DFT results

Crystal	Symmetry	System	experimental value	Theory	Remark	Result
magnesium tin nitride	I-42d, no. 122	ε_[100] = -1%, uniaxial	unstrained MgSnN2 (alloy, Fm-3m): band gap = 2.3 eV	HLE16	-	calculated minimum direct band gap 1.813 eV
Be4Zn4S5Se3	R3m	-	-	HISS	-	calculated minimum direct band gap 3.738 eV
germanium disulfide	I-42d, no. 122	ε_[110] = -2.4%, uniaxial	-	PBEsol on HSE06 bands+SOC	-	directionally averaged electron mobility at 300 K 18.42 cm² V⁻¹ s⁻¹; electron mobility parallel to the applied stress at 300 K 15.53 cm² V⁻¹ s⁻¹; mean electron mobility transverse to the applied stress at 300 K 19.86 cm² V⁻¹ s⁻¹; directionally averaged hole mobility at 300 K 26.34 cm² V⁻¹ s⁻¹; μp (∥ stress, 300 K) 22.72 cm² V⁻¹ s⁻¹; 300 K mobility of holes averaged over directions perpendicular to the stress 28.15 cm² V⁻¹ s⁻¹
SrMg2Bi2	I4/mmm, no. 139	under biaxial strain of +1% in the (001) plane	-	PBEsol+D3	without LO-TO splitting	top zone-centre optical mode 258 cm-1
bct indium	-	ε_[001] = +2%, uniaxial	unstrained In (I4/mmm): band gap = 0 eV (a metal, no gap)	DFT-PBEsol	-	calculated energy band gap 0.00 eV
Zn6S5Se	P3m1, no. 156	-	-	PET-MAD-S 1.6 (machine-learned potential)	-	average volume per atom 20.1 Å3/atom
CaZn2Cu4	I4/mmm, no. 139	-	-	DFT-PBEsol	-	intrinsic resistivity at 300 K 10.7 micro-ohm cm
Cu2Al2S2TeSe	P1, no. 1	-	-	DFT-r2SCAN	-	average volume per atom 21.2 Å3/atom
Ra2LaAsO6	Fm-3m, no. 225	-	-	B1WC	-	calculated energy band gap 5.24 eV
Sc4PAsBi2	P2/m, no. 10	[010]–[001] shear strain: +5.4%	-	r2SCAN+SOC	-	D(E) averaged from about 0.2 eV below to about 0.2 eV above EF 0.259 states/eV per atom; energy difference ΔE with respect to the unstrained lattice 10.10 meV per atom; tangential stress 2.574 GPa
ZnGa6SnN8	P-42m, no. 111	-	-	DFT-PBEsol	-	heat of formation -0.41 eV atom⁻¹
InAlSe2	C2/m, no. 12	-	-	DFT-PBEsol	-	average volume per atom 28.2 Å3/atom
TiNb4	R-3m, no. 166	-	-	DFT-PBEsol	-	D(E) averaged from about 0.2 eV below to about 0.2 eV above EF 1.547 states/eV per atom; Hill-averaged shear modulus GH 36.52 GPa; E_VRH 102.1 GPa; c11 214.6 GPa; c12 136.2 GPa; c13 145.4 GPa
Li2BaTiO4	I-42m	+0.75% uniaxial strain along [001]	-	HSE06+BSE	-	binding energy of the lowest Q = 0 exciton 1.600 eV; lowest dipole-allowed exciton energy 4.910 eV; n_BSE(589 nm) 2.020
MgB2C2	Pnnm, no. 58	[010]–[001] shear strain: +5.4%	-	r2SCAN+D3(BJ)-ATM	-	energy difference ΔE with respect to the unstrained lattice 5.751 meV per atom; tangential stress 3.736 GPa
BaMg2P2O8	R-3	-	-	GW (G₀W₀@HSE06)	-	calculated minimum direct band gap 8.823 eV